First-principles data

Crystal	Symmetry	Functional	Mean atomic volume [Å3/atom]	expt.
BaTlBi	No. 216	r2SCAN+rVV10	41.9	-
antiperovskite Ba3SnO	-	r2SCAN+rVV10	32.2	volume = 32.34 Å³/atom (diffraction)
RbBaSb	No. 216	r2SCAN	44.7	-
LiAl3	No. 139	r2SCAN	16.1	-
Ti6C2N	P42/mnm	r2SCAN	12.8	-
D023 HfAl3	I4/mmm	r2SCAN	16.9	-
Mg2ZnO3	P-3m1	HSE06	9.4	-
KGa2F6	No. 216	r2SCAN	14.3	-
Ba2Re2O9	P212121	PBEsol	14.3	-
LaAgOTe	No. 129	r2SCAN	22.4	-
RhVO4	No. 109	r2SCAN	10.1	-
Mn11Ge9N20	No. 82	r2SCAN	11.7	-
CaHfH4	No. 141	r2SCAN	10.2	-
Ni3Ga2SbO8	No. 166	r2SCAN	10.8	-
Lu3AlO6	No. 206	r2SCAN	12.5	-
Al5C3N	No. 194	r2SCAN+rVV10	11.1	Al5C3N (P63mc): volume = 11.22 Å³/atom (diffraction)
RhMoO4	No. 65	r2SCAN+U	10.9	-
Pd5SnGe2	I4/mcm	PBEsol	15.4	-
HgMo2Te2Se2	No. 164	r2SCAN+rVV10	24.1	-
Zn3GaAl5	No. 156	r2SCAN	15.6	-
NbV2	Fd-3m	r2SCAN	15.1	-
Sc2Ge2Se5	No. 164	r2SCAN+rVV10	23.3	-
CaV4O11	C2/m	r2SCAN	14.2	-
Hf3NbN4	No. 221	r2SCAN	11.4	-